Simulation summary

PbSn3SeS3 (Amm2); SOGGA11; formation energy: -0.4 eV per atom
LiNbO3-type ZnTiO3 (R3c), -3% biaxial strain in the (0001) plane; MACE-MPA-0 (machine-learned potential); volume: 10 Å³ per atom
CaVBr5Cl (P1); rVV10 (remark: doubtful: the gap is so narrow that the bands may be crossed or inverted); calculated band gap: 0.0 eV
wurtzite CdSe (P63mc), biaxially strained by -2% in the (10-10) plane; mBEEF; energy relative to the unstrained cell: 6.181 meV/atom; mean in-plane stress, positive in tension: -1.505 GPa
infinite-layer SrCuO2, [110] axis strained uniaxially by +1.2%; LAK; volume: 14 Å³ per atom
B4PAsSb2 (Pmm2); DFT-HSE06; lowest optical phonon at the zone centre (negative if imaginary): 115.8 cm⁻¹
Pt3Ag2Cu (P-3m1), [11-20] axis strained uniaxially by +2%; DFT-r2SCAN; lattice constant a: 2.768 Å; lattice constant c: 13.67 Å; density: 15.62 g/cm³; mean distance to the nearest neighbour: 2.693 Å; shortest distance from Pt to its first shell of neighbours: 2.619 Å; longest distance from Pt to its first shell of neighbours: 2.885 Å
MnLi5 (Cmmm), at the lattice parameters of MnPt5; DFT-HSE06; calculated band gap: 0.0 eV
Nb3WCN2 (Imm2); DFT-HSE06; volume: 12 Å³ per atom
ordered Mg0.4Hg0.2Zn0.4Te (R3m); DFT-PBEsol (remark: without LO-TO splitting); highest zone-center phonon: 282 cm⁻¹
Cs2Au2ZrS3Se (P1); DFT-PBEsol; bulk modulus: 31 GPa
CaTiPt2Al (I-4m2); MACE-MPA-0 (machine-learned potential); formation energy: -1.0 eV per atom
LaGaTeSe (Pmc21); PET-OMat-S (machine-learned potential); bulk modulus: 52 GPa
Mg3Ir2PtIn3 (P-62m); DFT-PBEsol; formation energy: -0.3 eV per atom
CuSiNS (P63mc); BEEF-vdW; lowest optical phonon at the zone centre (negative if imaginary): -154.8 cm⁻¹
CaWO4 (I41/a); DFT (LDA); volume: 12 Å³ per atom; vs observed: volume = 13.03 Å³/atom (diffraction)
Zn3Ge5 (R-3m); DFT-r2SCAN (remark: doubtful); density of states within about 0.2 eV of the Fermi level: 0.323 states/eV per atom
PbTi2SnO6 (Amm2), biaxially strained by +3.6% in the (001) plane; SevenNet-0 (machine-learned potential); volume: 14 Å³ per atom
ordered MgScMo0.5W0.5O4 (C2/m), [010] axis strained uniaxially by +1.5%; DFT-PBEsol (remark: not the ground state); uniaxial stress, positive in tension: 3.056 GPa
CsH2I (Pmmn), biaxially strained by +2.4% in the (001) plane; DFT-r2SCAN; lattice constant a: 5.632 Å; lattice constant b: 5.829 Å; lattice constant c: 7.956 Å; density: 3.329 g/cm³; mean distance to the nearest neighbour: 1.980 Å; shortest distance from Cs to its first shell of neighbours: 3.305 Å
CdHg5Se2Te4 (Cm), at 1 GPa; Stillinger-Weber (force field); lowest optical phonon at the zone centre (negative if imaginary): 37.68 cm⁻¹
Pb2ZnSe2Te (P-3m1); DFT-HSE06; calculated smallest direct gap: 0.925 eV
ordered Si0.5Sn0.25Ge0.25 (Cc); DFT-r2SCAN; calculated band gap: 0.6 eV
Hf4Nb4InSn (Cmmm); DFT-r2SCAN; lowest optical phonon at the zone centre (negative if imaginary): 70.95 cm⁻¹